At the DFT-r2SCAN level, Mg2GaGe (Amm2) shows a volume of 19.7 Å3/atom.

At the r2SCAN+U level, CuF6InTl (Imma) shows a volume of 17.2 Å3/atom.

According to r2SCAN+rVV10, C14H9ClN2 (P2_1) has a volume of 10.0 Å3/atom.

At the DFT-r2SCAN level, Gd5Ir2 (C2/c) shows a volume of 27.0 Å3/atom.

According to r2SCAN+rVV10, Cl6EuFr2Rb (R-3m) has a volume of 37.9 Å3/atom.

According to DFT-r2SCAN, CuFe4Pd15 (P4/mmm) has a volume of 14.3 Å3/atom.

According to r2SCAN+rVV10, C15H10O3 (Cc) has a volume of 9.4 Å3/atom.

According to r2SCAN+rVV10, C7H6BFO2 (P-1) has a volume of 9.3 Å3/atom. When it is measured, the volume is 10.27 Å³/atom (298 K, diffraction).

At the r2SCAN+rVV10 level, CaCl6TlY (P-31c) shows a volume of 31.1 Å3/atom.

At the DFT-r2SCAN level, Ca3Ga3In2 (Cmcm) shows a volume of 24.6 Å3/atom.

According to DFT-r2SCAN, Ag5AmBa2S6 (C2/m) has a volume of 23.6 Å3/atom.

At the r2SCAN+rVV10 level, Ga2Rb2Se3 (C2/m) shows a volume of 29.4 Å3/atom.